{"compound": "calcium aluminum zirconium oxide CaAl2ZrO6", "space_group": "#155", "method": "DFT-LDA", "remark": "doubtful: it includes the strain energy of another functional's geometry", "formation enthalpy [eV atom⁻¹]": -3.4}
{"compound": "ordered MoS0.75Te1.25", "space_group": "#8", "system": "-1.2% uniaxial strain along [010]", "method": "rVV10", "electron effective mass [m₀]": 0.64}
{"compound": "hafnium niobium nitride HfNbN2", "space_group": "#174", "system": "on the lattice of HfWN2", "method": "DFT (PBE)", "mean nearest-neighbor separation [Å]": 2.108, "average Nb-site bond length (first coordination sphere) [Å]": 2.136}
{"compound": "lithium hexafluorozirconate", "space_group": "#162", "system": "+1% biaxial strain in the (0001) plane, other dimensions held", "method": "DFT (PBEsol)", "remark": "doubtful", "minimum first-shell distance around F [Å]": 2.021, "longest F–X distance (X = first-shell neighbor) [Å]": 2.037}
{"compound": "O6Si2Ti", "space_group": "#21", "system": "C222 order with 33% unlike pairs", "method": "DFT (PBE)", "computed E_gap [eV]": 3.6}
{"compound": "ordered Hf0.5Ti0.5S2", "space_group": "#119", "system": "+1% biaxial strain in the (100) plane", "method": "r2SCAN meta-GGA", "strain energy E_s [meV atom⁻¹]": 1.481, "average in-plane normal stress (+ tensile, − compressive) [GPa]": 1.225}
{"compound": "ordered In0.5Ga0.5Te", "system": "atomically thin sheet", "method": "DFT-LDA", "lowest zone-center optical phonon frequency (negative if imaginary) [1/cm]": 36.07}
{"compound": "zinc-blende beryllium selenide", "space_group": "#216", "method": "TASK", "computed direct gap E_g,dir [eV]": 6.411, "measured": "smallest direct gap = 5.5 eV (zincblende, direct gap at zone centre)"}
{"compound": "NaBr2F", "space_group": "P4/mmm", "method": "DFT-LDA", "remark": "doubtful: the gap is so narrow that the bands may be crossed or inverted", "computed direct gap E_g,dir [eV]": 0.361}
{"compound": "lanthanum scandium carbide La3ScC", "space_group": "#221", "method": "DFT (PBEsol)", "formation enthalpy [eV atom⁻¹]": 0.1}
{"compound": "lead cadmium selenide PbCdSe2", "space_group": "#156", "method": "DFT (PBE)", "computed E_gap [eV]": 1.0}
{"compound": "CaSnO3", "space_group": "Pm-3m", "system": "on the lattice of SrSnO3", "method": "PBEsol0", "computed direct gap E_g,dir [eV]": 4.187}
{"compound": "titanium chromium molybdenum nitride TiCr2MoN4", "space_group": "#25", "method": "SevenNet-0 (machine-learned potential)", "remark": "without LO-TO splitting", "highest phonon wavenumber at q = 0 (without LO–TO splitting) [1/cm]": 604}
{"compound": "3C-silicon carbide", "method": "r2SCAN meta-GGA", "ΔE relative to Cm [meV atom⁻¹]": -713.1}
{"compound": "chromium indium oxide CrIn2O4", "space_group": "#227", "method": "DFT (PBEsol)", "remark": "not the ground state", "magnetic moment per atom [μB/atom]": 0.0}
{"compound": "MnFe", "space_group": "Pm-3m", "system": "+3% uniaxial strain along [111], other dimensions held", "method": "DFT (PBEsol)", "electronic density of states near the Fermi level (within about 0.2 eV) [states/eV per atom]": 1.159, "average Fermi velocity [10⁵ m/s]": 3.075, "spin polarisation of the electronic states near the Fermi level [%]": 48.35, "maximum atom-resolved spin moment [Bohr magnetons]": 1.683, "strain energy E_s [meV atom⁻¹]": 12.96, "uniaxial normal stress (compression negative) [GPa]": 12.70}
{"compound": "silver niobium oxide", "space_group": "#63", "method": "DFT (PBEsol)", "unit-cell edge length a [Å]": 7.741, "lattice constant b [Å]": 7.824, "c-axis lattice parameter [Å]": 7.845, "D_calc [g/cc]": 6.955, "mean nearest-neighbor separation [Å]": 2.076, "measured": "AgNbO3 (perovskite type): density = 6.782 g/cm³ (X-ray cell volume)"}
{"compound": "C16 NiZr2", "space_group": "#140", "system": "+0.8% biaxial strain in the (001) plane", "method": "EAM (force field)", "mean atomic volume [A^3/atom]": 18, "measured": "unstrained NiZr2 (I4/mcm): volume = 18.32 Å³/atom (diffraction)"}
{"compound": "MoSeTe", "space_group": "#186", "system": "+1% biaxial strain in the (0001) plane, other dimensions held", "method": "B3PW91", "computed direct gap E_g,dir [eV]": 2.157}
{"compound": "YNi2Ga3", "space_group": "P6/mmm", "method": "DFT (PBE)", "mean atomic volume [A^3/atom]": 16}
{"compound": "As3LaO9", "space_group": "#20", "method": "DFT (PBEsol)", "D_calc [g/cc]": 4.171, "mean nearest-neighbor separation [Å]": 1.742, "unit-cell edge length a [Å]": 9.021, "lattice constant b [Å]": 11.72, "c-axis lattice parameter [Å]": 7.649, "avg. NN distance at the As site (4 neighbors) [Å]": 1.718}
{"compound": "thallium lithium iron fluoride Tl2LiFeF6", "space_group": "#164", "method": "AM05", "magnetic moment per atom [μB/atom]": 0.5}
{"compound": "ordered W0.5Mo0.5Se2", "space_group": "#187", "system": "+1.5% biaxial strain in the (0001) plane, other dimensions held", "method": "GW (G0W0 from PBE)", "computed E_gap [eV]": 1.2, "measured": "W0.5Mo0.5Se2 (monolayer, P63/mmc): optical gap = 1.57 eV (monolayer, 300 K, photoluminescence)"}
{"compound": "BaHfO6PbZr", "space_group": "#47", "system": "+2% uniaxial strain along [010]", "method": "rSCAN", "remark": "doubtful", "direction-averaged hole mass m_h (harmonic mean) [m₀]": 1.540}